Calculated properties

Ca2SrPBi (P4/mmm) was studied in DFT (LDA), where its arithmetic mean of the Voigt and Reuss shear moduli equals 24.65 GPa, its Young's modulus (Voigt–Reuss–Hill average) equals 61.99 GPa, its single-crystal elastic constant C11 equals 88.40 GPa, its single-crystal elastic constant C12 equals 31.88 GPa, its single-crystal elastic constant C13 equals 12.95 GPa and its single-crystal elastic constant C33 equals 91.60 GPa. the titanium molybdenum silicide Ti3MoSi4 (Pmmm) was studied in PET-OMat-S (machine-learned potential), where its arithmetic mean of the Voigt and Reuss shear moduli equals 49.46 GPa and its Young's modulus (Voigt–Reuss–Hill average) equals 133.1 GPa. the calcium gallium aluminum arsenide CaGaAl2As (P3m1) was studied in PET-OMAD-S (machine-learned potential), where its arithmetic mean of the Voigt and Reuss shear moduli equals 24.07 GPa, its Young's modulus (Voigt–Reuss–Hill average) equals 62.87 GPa, its single-crystal elastic constant C11 equals 94.19 GPa, its single-crystal elastic constant C12 equals 43.30 GPa, its single-crystal elastic constant C13 equals 35.23 GPa and its single-crystal elastic constant C33 equals 74.58 GPa. Within MACE-MPA-0 (machine-learned potential), the lithium tantalum niobium oxide Li2TaNbO6 (R-3) is found to have an arithmetic mean of the Voigt and Reuss shear moduli of 95.42 GPa, a Young's modulus (Voigt–Reuss–Hill average) of 233.7 GPa, a single-crystal elastic constant C11 of 266.2 GPa, a single-crystal elastic constant C12 of 56.11 GPa, a single-crystal elastic constant C13 of 94.57 GPa and a single-crystal elastic constant C33 of 250.2 GPa. In6GaN2As5 (R3m) was studied in PET-MAD-S 1.6 (machine-learned potential), where its arithmetic mean of the Voigt and Reuss shear moduli equals 29.48 GPa, its Young's modulus (Voigt–Reuss–Hill average) equals 77.41 GPa, its single-crystal elastic constant C11 equals 110.2 GPa, its single-crystal elastic constant C12 equals 47.21 GPa, its single-crystal elastic constant C13 equals 41.97 GPa and its single-crystal elastic constant C33 equals 140.5 GPa. Within MACE-MPA-0 (machine-learned potential), SrMgCuBi2 (P3m1) is found to have an arithmetic mean of the Voigt and Reuss shear moduli of 6.20 GPa, a Young's modulus (Voigt–Reuss–Hill average) of 17.68 GPa, a single-crystal elastic constant C11 of 51.48 GPa, a single-crystal elastic constant C12 of 32.17 GPa, a single-crystal elastic constant C13 of 32.93 GPa and a single-crystal elastic constant C33 of 56.34 GPa. zinc-blende HgSe (F-43m) was studied in PET-MAD-S 1.6+D3(BJ) (machine-learned potential), where its arithmetic mean of the Voigt and Reuss shear moduli equals 11.68 GPa, its Young's modulus (Voigt–Reuss–Hill average) equals 32.41 GPa, its single-crystal elastic constant C11 equals 55.74 GPa, its single-crystal elastic constant C12 equals 44.50 GPa, its single-crystal elastic constant C44 equals 18.96 GPa and its Poisson's ratio (Hill) equals 0.388. In experiments on it, the shear modulus is 14.8 GPa (isotropic average of measured elastic constants), the C11 is 61 GPa (cubic), the C12 is 46.4 GPa (ultrasonic), the C44 is 23.07 GPa (0 K, 10 MHz ultrasonic pulse-echo) and the Poisson's ratio is 0.361 (isotropic average of measured elastic constants). Within SevenNet-l3i5 (machine-learned potential), the Ta-Nb-Mo-Co compound TaNb2Mo3Co7 (R3m) is found to have an arithmetic mean of the Voigt and Reuss shear moduli of 73.91 GPa, a Young's modulus (Voigt–Reuss–Hill average) of 200.9 GPa, a single-crystal elastic constant C11 of 341.4 GPa, a single-crystal elastic constant C12 of 179.6 GPa, a single-crystal elastic constant C13 of 178.5 GPa and a single-crystal elastic constant C33 of 384.8 GPa. the magnesium zinc tin oxide MgZnSn4O10 (Amm2) was studied in SevenNet-0 (machine-learned potential), where its arithmetic mean of the Voigt and Reuss shear moduli equals 48.34 GPa, its Young's modulus (Voigt–Reuss–Hill average) equals 129.3 GPa, its Poisson's ratio (Hill) equals 0.338, its vL (polycrystal) equals 5.974 km/s, its transverse sound velocity vt of the polycrystalline aggregate equals 2.956 km/s and its Debye temperature from elastic wave velocities equals 413.9 K. the Pt-Au compound PtAu (R-3m) was studied in PET-MAD-S 1.6 (machine-learned potential), where its arithmetic mean of the Voigt and Reuss shear moduli equals 35.06 GPa, its Young's modulus (Voigt–Reuss–Hill average) equals 98.86 GPa, its E − E(P-6m2) equals -36.17 meV per atom, its Poisson's ratio (Hill) equals 0.410, its vL (polycrystal) equals 3.391 km/s and its transverse sound velocity vt of the polycrystalline aggregate equals 1.326 km/s. Within PET-OMat-S (machine-learned potential), the molybdenum tungsten nitride MoWN2 (P4/mmm) is found to have an arithmetic mean of the Voigt and Reuss shear moduli of 84.87 GPa, a Young's modulus (Voigt–Reuss–Hill average) of 236.4 GPa, a single-crystal elastic constant C11 of 472.6 GPa, a single-crystal elastic constant C12 of 371.9 GPa, a single-crystal elastic constant C13 of 256.3 GPa and a single-crystal elastic constant C33 of 595.1 GPa. Within PW91, A15 Mo3Si is found to have an arithmetic mean of the Voigt and Reuss shear moduli of 126.1 GPa, a Young's modulus (Voigt–Reuss–Hill average) of 323.9 GPa, a single-crystal elastic constant C11 of 465.4 GPa, a single-crystal elastic constant C12 of 142.6 GPa, a single-crystal elastic constant C44 of 106.8 GPa and a Poisson's ratio (Hill) of 0.284. Measurements on it find a Young's modulus of 295 GPa (A15), a C11 of 505 GPa (single crystal, nanoindentation) and a C44 of 130 GPa (single crystal, nanoindentation).